Calculations on the (010) surface of Mn2Co3Al (space group Cmmm) (17.8 Å film) with PBEsol yield a work function Φ of 4.9 eV.
Calculations on the (100) face of IrPt4Pd3 intermetallic (space group I4/mmm) (7.8 Å thick film) with r2SCAN yield a work function Φ of 5.4 eV.
With r2SCAN, we obtain for the (10-10) face of Y3Ir2AgIn3 intermetallic (space group P-62m) (13.1 Å thick film) a work function Φ of 3.4 eV.
Calculations on the (11-20) surface of Pt2PdGe4 (space group R-3m) (9.9 Å film) with MS-PBEl yield a work function Φ of 4.6 eV.
With r2SCAN+SOC, we obtain for the (10-10) face of YNb2B6 (yttrium niobium boride) (space group P6/mmm) (18.8 Å thick film) a work function Φ of 5.0 eV.
With v2-sregTM, we obtain for the (100) face of Rh2Pt intermetallic (space group I4/mmm) (9.5 Å thick film) a work function Φ of 4.9 eV.
Calculations on a (010) film of La2AgSi (lanthanum silver silicide) (roughly 9 angstroms thick, using the ordered phase's crystallographic axes) with AM05 yield a work function Φ of 2.4 eV.
Calculations on a sheet of Ni5SnSe2 (nickel tin selenide) (space group I4/mmm) (2-layer-thick film) with r2SCAN+rVV10 yield a work function Φ of 4.9 eV.
Calculations on the (110) face of La2ScAg intermetallic (space group P4mm) (5.0 Å thick film) with PBEsol yield a work function Φ of 3.1 eV.
Calculations on the (11-20) surface of Sr2AuAl (space group R3m) (9.0 Å film) with MS0 yield a work function Φ of 2.9 eV.
Calculations on the (100) face of BaAu3Ge (barium gold germanide) (space group I4mm) (9.5 Å thick film) with PBEsol yield a work function Φ of 3.7 eV.
Calculations on the (010) face of Pd5Se (palladium selenide) (space group C2/m) (6.5 Å thick film) with HISS yield a work function Φ of 5.1 eV.
Measurements on ZrSe2 (P-3m1) find a work function of 5.22 eV (single crystal, (001) face, photoemission). Calculations on a sheet of ZrSe2 (space group P-6m2) (3 layers) with rev-vdW-DF2 (remark: doubtful) yield a work function Φ of 5.8 eV.
With PBEsol, we obtain for the (110) face of Ti8Ir2Ga intermetallic (space group C2/m) (4.1 Å thick film) a work function Φ of 3.5 eV.
With PBEsol, we obtain for the (110) surface of Ta2NbAsP2 (space group Amm2) (9.5 Å film) a work function Φ of 4.5 eV.
Calculations on the (100) face of Pd5Sn intermetallic (space group C2/m) (8.3 Å thick film) with HSEsol yield a work function Φ of 4.9 eV.
With PBEsol, we obtain for the (10-10) face of Fe3Pt intermetallic (space group P63/mmc) (11.2 Å thick film) a work function Φ of 4.9 eV.
Calculations on the (001) face of Mg3Zr4 intermetallic (space group I4/mmm) (16.9 Å thick film) with PBEsol yield a work function Φ of 3.5 eV.
Calculations on a (100) film of Zr3Ta2C5 (zirconium tantalum carbide) (~14 Å thick ({211} of the parent cubic lattice), outermost Ta replaced by Mo) with HISS yield a work function Φ of 4.8 eV.
Calculations on the (11-20) surface of Hf2Ta2C3 (space group R3m) (8.0 Å film) with HSE06 yield a work function Φ of 3.3 eV.
With LDA, we obtain for orthorhombic perovskite NbSrO3(001) (11.3 Å thick film) a work function Φ of 3.1 eV.
Calculations on the (010) face of NbRhNi intermetallic (space group Amm2) (3.6 Å thick film) with mBEEF yield a work function Φ of 4.1 eV.
With r2SCAN, we obtain for Hf4CN(110) (space group I41md) (10.7 Å thick film) a work function Φ of 3.5 eV.
With r2SCAN, we obtain for the (110) surface of VCrFeSi (space group F-43m) (4.0 Å film) (remark: doubtful) a work function Φ of 4.5 eV.
Calculations on the (001) face of Mg2GaAl2 intermetallic (space group P2/m) (20.7 Å thick film) with HSE06 yield a work function Φ of 4.0 eV.
Calculations on the (100) face of LaCuGa3 intermetallic (space group I4mm) (4.2 Å thick film) with LDA yield a work function Φ of 4.3 eV.
With r2SCAN+SOC, we obtain for the (110) surface of Hf5Pd3 (space group P4/mmm) (9.1 Å film) a work function Φ of 3.9 eV.
Calculations on a sheet of Zr3TiTe8 (zirconium titanium telluride) (space group R-3m) (2-layer-thick film) with HSE06+D3(BJ) yield a work function Φ of 5.0 eV.
Calculations on the (100) surface of Co2Pd6Ni (space group Fmmm) (3.8 Å film) with r2SCAN yield a work function Φ of 4.8 eV.
With HSE06, we obtain for a (001) film of ZrWSi (zirconium tungsten silicide) (roughly 8 angstroms thick, using the ordered phase's crystallographic axes) a work function Φ of 4.2 eV.
Calculations on the (110) face of MnGaB (manganese gallium boride) (space group Cmmm) (11.1 Å thick film) with optB88-vdW yield a work function Φ of 4.5 eV.
With r2SCAN, we obtain for the (10-10) face of CrRh2 intermetallic (space group P-62m) (18.4 Å thick film) (remark: doubtful) a work function Φ of 4.8 eV.